First-principles data

[MACE-MPA-0 (machine-learned potential)] BaMg3O4 (barium magnesium oxide) (space group Cmmm, #65): volume = 12.8 Å³/atom
[PET-OMat-S+D3(BJ) (machine-learned potential)] RbZn4P3 (rubidium zinc phosphide) (space group R-3m, #166) (remark: without LO-TO splitting): highest zone-center phonon frequency = 331 cm-1
[r2SCAN] CdAl2Te4 (cadmium aluminum telluride) (space group P-42m, #111): density = 4.880 g/cm³, mean distance to the nearest neighbour = 2.677 Å, lattice constant a = 6.002 Å, lattice constant c = 6.394 Å, mean distance from the Cd site to its 4 nearest neighbours = 2.822 Å; vs observed: CdAl2Te4 (defect chalcopyrite, I-4): density 5.1 g/cm³ (structure assignment uncertain)
[r²SCAN+D3(BJ)] Ca3NF3 (space group Pm-3m, #221): mean electron effective mass = 0.49 m_e
[PBEsol on HSE06 bands+SOC] GaS (space group R3m): hole mobility at 300 K (in the basal plane) = 20.96 cm²/(V s), hole mobility at 300 K (along c) = 158.9 cm²/(V s), hole mobility at 300 K (in the strained plane, on average) = 20.96 cm²/(V s), hole mobility at 300 K (normal to the strained plane) = 158.9 cm²/(V s); vs observed: GaS (P63/mmc): hole mobility 80 cm²/(V s) (295 K), hole mobility 80 cm²/(V s)
[r²SCAN+D3(BJ)] RbTaF3 (space group Pm-3m) (remark: doubtful: a missing or small moment may come from starting with too little spin, or none): density of states within about 0.4 eV of the Fermi level = 0.922 states/eV per atom
[r²SCAN+rVV10] PbZnSSe (space group P63mc), at 1 GPa: lattice constant a = 3.884 Å, lattice constant c = 15.08 Å, density = 6.466 g/cm³, mean distance to the nearest neighbour = 2.496 Å, shortest distance from S to its first shell of neighbours = 2.348 Å, longest distance from S to its first shell of neighbours = 2.348 Å
[r2SCAN] GdTeSe2O (space group P4/nmm, #129), +3.6% shear deformation between [100] and [001]: lowest optical phonon at the zone centre (negative if imaginary) = 36.89 cm⁻¹
[PBEsol] LaScO2S (space group P4mm) (remark: doubtful): lattice thermal conductivity along the c axis at 300 K = 11.14 W/(m K)
[N12] intermetallic Sc4CuRuAg4 (space group Cmmm, #65): theoretical band gap = 0.00 eV
[WC] TiCoAl (space group I4mm), -1% uniaxial strain along [001]: density of states within about 0.2 eV of the Fermi level = 0.967 states/eV per atom, mean Fermi velocity = 2.210 10⁵ m/s
[HSE06] FrGaO2 (francium gallium oxide) (space group I-42d, #122), lattice parameters set to FrInO2 values (remark: doubtful): theoretical band gap = 3.16 eV
[rVV10] GaCl (space group C2/m) (remark: doubtful: it relaxed to a cell whose proportions differ from the given one's by over 8%): lowest optical phonon at the zone centre (negative if imaginary) = 50.40 cm⁻¹
[LDA] GeIn2Te4 (space group R-3m, #166): bulk modulus = 37 GPa
[HSE06] monoclinic HfO2 (space group P21/c), +2% uniaxial strain along [001]: theoretical smallest direct gap = 5.788 eV; vs observed: unstrained HfO2 (monoclinic, P21/c): smallest direct gap 5.61 eV (powder, 300 K, diffuse reflectance)
[HSE06] intermetallic MgSc2Ti (space group P4/mmm, #123): theoretical band gap = 0.00 eV